{"formula": "monoclinic La2ZrO5", "sg": "P21/m", "xc": "PBE", "net magnetic moment μ [μB/atom]": 0.00}
{"formula": "monoclinic CaAl2SiO6", "sg": "C2", "xc": "PBE", "crystal density [g cm⁻³]": 3.33, "E_compound − E_competing phases [meV per atom]": 16, "cohesive energy [eV/atom]": 6.20, "experiment": "CaAl2SiO6 (diopside type, C2/c): density = 3.435 g/cm³ (298 K, X-ray)"}
{"formula": "monoclinic BaEu2(BO3)2", "sg": "Cm", "xc": "r2SCAN", "G [GPa]": 34, "Young's modulus (Y) [GPa]": 91}
{"formula": "orthorhombic Fe2O3", "sg": "Pna21", "xc": "r2SCAN+U", "volume [A^3/atom]": 10.7, "experiment": "volume = 10.56 Å³/atom (diffraction)"}